DFT results

Within r2SCAN, a free-standing (100) slab, 1.24 nm thick, of cubic CoSi2 (Fm-3m, #225) (9 atomic layers thick, Si-terminated top and bottom, top side covered with 7.1 ordered F adatoms per nm², current in the [001] direction at 300 K) (remark: not checked against measurements) is found to have a ballistic electrical conductance per unit transverse length of 12.8 G₀/nm, a Sharvin conductance per unit area of 0.799 ×10¹⁵ S/m², a ballistic conductance per unit area normalised by its bulk value of 1.01, a CRTA conductivity divided by the bulk value at identical τ of 0.759 and a fraction of the adsorbate-free film's ballistic conductance along the same lattice direction of 0.873. the gas-phase reaction Sc(acac)3 → Sc(acac)2 + acac (acac: acetylacetonate) was studied in ωB97M-V//PBE0-D3(BJ) (remark: not checked against measurements), where its reaction enthalpy ΔrH at T = 298 K equals 492.9 kJ mol⁻¹. Within a collision-limit estimate on ωB97M(2)//PBE0-D3(BJ), the gas-phase reaction PtCl2 → PtCl + Cl (remark: not checked against measurements; spin-orbit coupling is treated only roughly; the program warned about an electronic state) is found to have a log₁₀ of the upper-bound high-pressure-limit rate coefficient in s⁻¹ at 200 °C of -20.3, a log₁₀ of the upper-bound high-pressure-limit rate coefficient in s⁻¹ at 300 °C of -13.8 and a log₁₀ of the upper-bound high-pressure-limit rate coefficient in s⁻¹ at 400 °C of -9.2. Within DLPNO-CCSD(T)/CBS//B3LYP-D4 plus ωB97M-V/SMD solvation, the aqueous cleavage of the Si-As bond of SiH2(OH)-AsH2 (a cluster model of arsenic-doped silicon) by HF (with 3 extra explicit water molecules and 1 M etchant, via an associative route) (remark: this method missed its lab check) is found to have a free energy of the pre-reaction complex with respect to the isolated reactants at 25 °C of 27.0 kJ mol⁻¹, a Gibbs free energy of the first transition state (Si-F bond formation and 2 H transfers) relative to the separated reactants at 25 °C of 70.8 kJ mol⁻¹, a free energy ΔG of the reaction intermediate referenced to infinitely separated reactants (adduct, 25 °C) of 54.0 kJ mol⁻¹, a Gibbs free energy of TS2 (Si–As bond cleavage with 2 H transfers) relative to the separated reactants at 25 °C of 66.0 kJ mol⁻¹ and a ΔG of the product complex vs. separated reactants (25 °C) of -66.5 kJ mol⁻¹. Interstitial As in InAl7N8 (Cm) (an ordered alloy) was studied in HSE06 (remark: a lower state may be missing; the guest may have taken a host atom's site; this method missed its lab check), where its maximum stable charge state equals 5 e. Within transition-state theory on ωB97M-V//r²SCAN+rVV10, the reaction Ru(PhEt)(Et-chd·H)* + H2 → RuH(PhEt)(Et-chd·H)* + H* (with that H on an atom that held the fragment) on OH-terminated amorphous SiO2 (4.1 groups/nm²) bearing O-Ru(PhEt)(Et-chd·H)* formed from Ru(PhEt)(Et-chd) and O-H* (surface cell area 1.45 nm², p = 10 Pa) (remark: not checked against measurements; a by-product's leaving isn't counted; a lower path may exist; a product has no bond to the surface, and might desorb; one patch of a glass that a learned potential made; other bonds change too; the precursor's own reaction is doubtful; the product can fall back, so it assumes a further step that takes 1 s; the saddle may be that of another motion; the slab has a lower form; with estimated vibrations) is found to have a log10 of the net rate per site in s⁻¹ at 150 °C, ignoring competing reactions of -5.9, a log10 of the net rate per site in s⁻¹ at 250 °C, ignoring competing reactions of -6.7, a log10 of the net rate per site in s⁻¹ at 350 °C, ignoring competing reactions of -7.2 and a log10 of the net rate per site in s⁻¹ at 450 °C, ignoring competing reactions of -7.6. Sr-substituted polar orthorhombic ZrO2 with Sr on 3.12% of cation sites and 1.56% of the O sites vacant to compensate it ((111) epitaxial film, +2% biaxial strain, alloy modeled by one Zr31SrO63 SQS, polarization reversal of 32 formula units along the lowest path found without constraints) was studied in HSE06 on r²SCAN+rVV10 geometries, where its calculated E_gap (at the transition state) equals 5.31 eV. The reaction MoO2Cl2 → MoOCl2* + O* on bare cubic TaN(100), distorted (simulation cell cross-section 1.54 nm²) was studied in r²SCAN+rVV10 (remark: this method missed its lab check on barriers; a higher saddle may lie on the way; its electronic state is in doubt; other bonds change too; the ideal slab's distortion is peculiar to this cell; the saddle may be that of another motion), where its activation energy Ea referenced to the adsorbed state equals 1.31 eV and its saddle-point energy relative to the isolated reactants equals -5.44 eV. Within ωB97M-V//r²SCAN+rVV10, the reaction O-H* + HfCp(OMe)3 → O-Hf(OMe)3* + CpH (HfCp(OMe)3 = (cyclopentadienyl)trimethoxohafnium) on (0001) surface of β-Si3N4 with 6.0 OH and 6.0 NH groups per square nanometre (simulation cell cross-section 1.50 nm²) (remark: not checked against measurements; the slab has a lower form) is found to have a reaction energy before product desorption, relative to the separated reactants of -0.96 eV, a reaction energy to the fully separated products, referenced to the separated reactants of -0.48 eV, a reaction energy between isolated reactants and isolated products, surface annealed of -0.62 eV and a ΔE_des (gaseous product) of 0.48 eV. perovskite CaTiO3 with 4 La for Ca and 4 Ga for Ti in 8 formula units (one quasi-random cell, stress-free, space group P1, pseudocubic axes a ≤ b ≤ c, single domain at 0 K and fixed strain) was studied in LDA (remark: the same calculation in r2SCAN+rVV10 missed its lab check; the perovskite cell's tilts and polarity may come from its cation order; r2SCAN+rVV10 overestimates undoped CaTiO3's permittivity), where its dielectric constant along b between fields of ±1 MV/cm equals 58.8, its ΔPb at 1 MV/cm (stiffer polarity) equals 4.96 μC/cm2, its stored energy density U under an electric field of 1 MV/cm in the less polarizable sense along b equals 2.33 J/cm³, its induced polarization along b at 1 MV/cm for the field polarity with the larger response equals 5.28 μC/cm2 and its energy-storage density W at E = 1 MV/cm (E ∥ b, softer polarity) equals 2.52 J/cm³. Within r2SCAN, an In atom (bonded to 6 O; to 5 O without the defect; 2.74 Å from the defect) at interstitial H (charge -1; as a hydroxyl; nearest metals In at 2.7 Å, In at 2.7 Å, In at 2.9 Å, In at 3.1 Å and Zn at 3.1 Å) in amorphous indium zinc oxide with an atomic In:Zn ratio of 1:1 (remark: not checked against measurements; a learned potential made the glass; it may ionize in a larger cell; metals trap two of the electrons, and in HSE06 such forms are almost never as stable as charge +1; includes a lasting rearrangement of the glass; without the cell's charged background, about 0.2 eV higher per unit of positive charge; with the core hole its sign may differ) is found to have an initial-state In 1s core-level binding energy shift relative to the In average in the defect-free film of 0.21 eV and an initial-state indium 1s core-electron binding energy minus that of the same atom without the defect of -0.26 eV. Within transition-state theory on r²SCAN+rVV10, the reaction O-H* + Ti(NMe2)4 → O-Ti(NMe2)3* + HNMe2 (Ti(NMe2)4 = tetrakis(dimethylamido)titanium) on OH-terminated amorphous HfO2 (6.7 OH nm⁻²) (surface cell area 1.19 nm², p = 10 Pa) (remark: this method missed its lab check on sticking probabilities; includes a rearrangement of the surface; one patch of a glass that a learned potential made; other bonds change too) is found to have an Arrhenius Ea of the reaction from the adsorbed state at 250 °C of 0.04 eV, a log10 of the frequency factor for reaction of the adsorbed molecule in s⁻¹ at 250 °C of 12.6 and a log10 of the first-order rate constant for reaction of the adsorbed species, in s⁻¹, at 250 °C of 12.2. the dipolar dissociation (DD) channel e⁻ + HfHF → F⁻ + [HfH]⁺ + e⁻ (gas phase) was studied in ωB97M-V//ωB97X-D3(BJ) (remark: not checked against measurements; spin-contaminated), where its thermochemical threshold Eth(0 K) equals 10.19 eV. *CH3CH(CH3)NC(CH3)NC(CH2)CH2 + *O → *CH3CH(CH2)NC(CH3)NC(CH2)CH2 + *OH on Cu(111) was studied in optB88-vdW//rev-vdW-DF2 (remark: not checked against measurements), where its reaction energy E_rxn, non-interacting separate adsorbates equals 0.21 eV. Zn/Ti co-substituted AlN in the layered hexagonal phase, kept flat, with cation-site fractions of 8.33% and 8.33%, respectively (σ = 0, single SQS configuration, Al40Zn4Ti4N48) was studied in r²SCAN+rVV10 (remark: not checked against measurements), where its relative energy with respect to the wurtzite phase equals 174.6 meV per formula unit. Substitutional I (ISi) in Si ([defect] = 1×10²⁰ cm⁻³, q = +1, ignoring scattering from mobile carriers) was studied in r²SCAN + T-matrix and Boltzmann transport (remark: this method missed its lab check on dopants that give free carriers; rough, as its electronic state depends on the k-points), where its mean phonon-defect scattering rate τ⁻¹ at a frequency of 1 THz equals 1.0 ns⁻¹, its mean phonon-defect scattering rate τ⁻¹ at a frequency of 1.5 THz equals 11 ns⁻¹, its mean phonon-defect scattering rate τ⁻¹ at a frequency of 2 THz equals 480 ns⁻¹, its mean phonon-defect scattering rate τ⁻¹ at a frequency of 3 THz equals 85 ns⁻¹, its mean phonon-defect scattering rate τ⁻¹ at a frequency of 4 THz equals 170 ns⁻¹ and its mean phonon-defect scattering rate τ⁻¹ at a frequency of 6 THz equals 120 ns⁻¹. Within RPBE//rev-vdW-DF2, WF3 adspecies on the Si termination of tetragonal WSi2(112) (remark: the same calculation in rev-vdW-DF2 missed its lab check on binding energies; some starts fell apart, so it may be short-lived) is found to have a G_ads (harmonic), 10 Pa, 200 °C of -1.41 eV, a G_ads (harmonic), 10 Pa, 300 °C of -1.12 eV and a G_ads (harmonic), 10 Pa, 400 °C of -0.83 eV. the isolated neutral Ar–Te diatomic system (zero of energy at infinitely separated atoms, lowest electronic state obtained) was studied in scalar-relativistic r²SCAN (remark: not checked against measurements), where its interatomic potential at 0.25 Å equals 9715.1 eV, its interatomic potential at 0.3 Å equals 6449.0 eV, its interatomic potential at 0.35 Å equals 4354.6 eV, its interatomic potential at 0.4 Å equals 3060.6 eV, its interatomic potential at 0.45 Å equals 2228.0 eV and its interatomic potential at 0.5 Å equals 1673.2 eV. Within PBE0-D3(BJ)//ωB97X-D3(BJ), Cl⁻ formation from gas-phase LiCl by electron attachment with loss of atomic Li (remark: not checked against measurements) is found to have a thermochemical threshold Eth(0 K) of 1.10 eV. An In atom (bonded to 6 O; to 5 O without the defect; 3.91 Å from the defect) at interstitial H (charge -1; as H on metal; nearest metals Ga at 1.6 Å, In at 2.2 Å, Zn at 3.2 Å, Zn at 3.3 Å and Zn at 3.3 Å) in amorphous In-Ga-Zn-O (In:Ga:Zn = 3:1:2) was studied in r2SCAN (remark: such values missed their lab check, which had only other elements; a learned potential made the glass; usually not the lowest form at this charge), where its ¹¹⁵In quadrupolar coupling constant C_Q equals -190 MHz and its electric-field-gradient (EFG) asymmetry η equals 0.50. A free-standing (0001) slab, 0.85 nm thick, of hexagonal Ru (P63/mmc, #194) (thickness 4 ML, temperature 300 K, current direction [1-100]) was studied in PBEsol + non-self-consistent spin-orbit coupling on rescaled r²SCAN geometries (remark: not checked against measurements), where its ballistic conductance per unit width for a Fermi level shift of -0.2 eV equals 20.0 G₀/nm, its ballistic conductance per unit width for a Fermi level shift of -0.1 eV equals 19.5 G₀/nm, its ballistic conductance per unit width for a Fermi level shift of +0.1 eV equals 19.9 G₀/nm and its ballistic conductance per unit width for a Fermi level shift of +0.2 eV equals 17.4 G₀/nm. The reaction La-O + H2O → La-OH + H-O of one molecule with one La-O bond in glassy LaAlO3 (for one 2.5 Å bond chosen for a low-energy transition state, attacked La bonded to 6 O, leaving O bonded to 1 Al and 3 La at 91°, 111° and 141° to that bond) was studied in PBE0-D3(BJ) on r²SCAN+rVV10 geometries (remark: the same calculation in r2SCAN+rVV10 missed its lab check on reaction energies; a learned potential made the glass; other bonds change too; the search is unsure in glasses with a metal; the attacked bond doesn't fully break), where its ΔE_rxn (vs. free molecule + empty glass, negative = favourable) equals -1.48 eV. gaseous Sb(OH) (name: hydroxoantimony) was studied in PBE0-D3(BJ)//ωB97X-D3(BJ) (remark: not checked against measurements), where its VIE equals 8.12 eV, its first adiabatic ionization energy equals 8.02 eV, its electron affinity at the fixed neutral geometry equals 0.94 eV, its adiabatic EA equals 1.04 eV and its anion vertical electron detachment energy (VEDE) equals 1.11 eV. monoclinic P21/c Hf0.5Zr0.5O2 with 6.25% Sc substitution on the cation sublattice and, on the O sublattice, 1.56% charge-compensating plus 3.12% uncompensated vacancies (σ = 0, single SQS configuration, Hf15Zr15Sc2O61) was studied in r²SCAN+rVV10 (remark: not checked against measurements), where its relative energy with respect to the ferroelectric Pca2_1 phase equals -25.3 meV per formula unit. polar orthorhombic Hf0.5Zr0.5O2 (space group 29) with a cation-site Ti fraction of 6.25% (coherently strained (111) film, +1% biaxial, disorder represented by one Hf15Zr15Ti2O64 quasirandom cell, single ferroelectric domain, 1-axis long, 3-axis parallel to the fluorite-referenced polarization) was studied in PBEsol (remark: not checked against measurements), where its piezoelectric modulus e33 equals -1.89 C/m2, its piezoelectric modulus e31 equals -3.04 C/m2, its piezoelectric modulus e32 equals -2.24 C/m2, its piezoelectric modulus e15 equals -0.57 C/m2 and its piezoelectric modulus e24 equals 0.62 C/m2. Experiment gives YPd5Al2 (I4/mmm) a = 4.121, c = 14.822 Å (tetragonal ZrNi2Al5-type, powder, X-ray diffraction). Within r2SCAN, YPd5Al2 (I4/mmm) is found to have a lattice parameter along the a axis of 4.112 Å and a lattice constant c of 14.867 Å. An O atom (neighbours Zn at 1.89 Å (which has 4 O), In at 2.02 Å (5 O), In at 2.09 Å (5 O)) in a-InGaZnO4 (low density, 5.24 g/cc) (defect-free, melt-quenched sample 3, broadened by 1 eV, energy scale aligned to the experimental peak of ZnO) was studied in r²SCAN with half a core hole (remark: such values missed their lab check; a learned potential made the glass), where its O K-edge onset energy (σ = 0.25 Mb) equals 530.98 eV, its center of gravity of the O K-edge absorption from 528 to 548 eV equals 538.57 eV, its position of the 1st of 4 absorption peaks at the O K edge equals 533.2 eV, its absorption peak position E_peak at the O K edge (peak 2 of 4) equals 537.7 eV, its E_peak (O K-edge absorption, peak 3 of 4) equals 542.0 eV and its photon energy of the 4th of 4 absorption maxima at the oxygen K edge equals 546.7 eV. Within r²SCAN+rVV10, the reaction MoCl5 → MoCl4* + Cl* at a full inhibitor layer of HCOOH (bound by HCOOH → CHO2* + ½ H2; 7.2 per nm²) on Mo (110), bare (simulation cell cross-section 1.54 nm²) (remark: the inhibitors move aside, over an unknown barrier) is found to have a net Bader charge of the reacting Cl atom at the TS of -0.60 e. Within LAK, hexagonal LuNi4B (P6/mmm, #191) (cell and coordinates from the r²SCAN meta-GGA) is found to have a ρλ along the a axis at constant λ of 22.3 ×10⁻¹⁶ Ω m², a (ρ₀λ)_c, constant mean free path of 8.92 ×10⁻¹⁶ Ω m² and a ratio λ/⟨σ⟩ of mean free path to direction-averaged conductivity (constant λ) of 14.9 ×10⁻¹⁶ Ω m². Within scalar-relativistic PBE0, the isolated neutral Ne–Br diatomic system (zero of energy at infinitely separated atoms, lowest electronic state obtained) (remark: not checked against measurements) is found to have an interatomic potential at 2.8 Å of 0.044 eV. Within optB88-vdW//rev-vdW-DF2, Ni(CH3NC(CH3)NCH2)* → Ni* + CH3NC(CH3)NCH2* over the Al/Ni-terminated NiAl (110) surface (remark: the same calculation in rev-vdW-DF2 missed its lab check) is found to have an activation barrier relative to the adsorbed reactant of 0.54 eV. The band of the symmetric Si-C stretch of CH3 bonded to Si (one mode per cell) at the reacting site after the step Si-H* + SiMe3(NMe2) → Si-SiMe3* + HNMe2 on 4H-SiC(0001), with one H on each top Si atom (1.0 nm² cell) was studied in r²SCAN+rVV10 (remark: the product may have lower forms), where its harmonic frequency equals 642 cm⁻¹ and its harmonic wavenumber after deuteration (H → D) equals 582 cm⁻¹.